First-principles data

When SrSnO3 in Cmcm is calculated with r2SCAN meta-GGA, the V/N is 13.2 Å³ per atom. Measurements on SrSnO3 (Pnma) find a volume of 13.07 Å³/atom (diffraction).

When GaBAsSb in Cc is calculated with LAK (remark: doubtful: it includes the strain energy of another functional's geometry), the formation energy from the elements is 0.01 eV per atom.

When SrTiN2 in R-3m is calculated with PET-OMAD-S (machine-learned potential), the polycrystalline shear modulus in the Voigt-Reuss-Hill approximation is 109.7 GPa, the E_VRH is 269.5 GPa, the elastic constant C11 is 282.9 GPa, the elastic constant C12 is 100.9 GPa, the elastic constant C13 is 88.90 GPa and the elastic constant C33 is 371.2 GPa.

When GaB2N3 in P3m1 is calculated with HSE06 hybrid DFT, the V/N is 7.6 Å³ per atom.

We ran PET-OMAD-S (machine-learned potential) on Mg3Pd2Cu in P4/mmm and found that its elastic constant C44 is 62.52 GPa, its Poisson's ratio (Voigt–Reuss–Hill average) is 0.350, its longitudinal wave speed c_L in a polycrystal is 4.464 km s⁻¹, its polycrystalline transverse sound velocity is 2.142 km s⁻¹ and its elastic Debye temperature θ_D is 288.1 K.

When WSTe in R3m (at 3 GPa) is calculated with r²SCAN+D3(BJ), the calculated bandgap energy is 0.60 eV.

When MnCr2Se4 in P-1 is calculated with AM05 (remark: doubtful: it includes the strain energy of another functional's geometry), the formation energy from the elements is -0.42 eV per atom.

We ran DFT (PBEsol) on AgRh4Ti5 in P4/mmm and found that its bulk modulus B_0 is 183 GPa.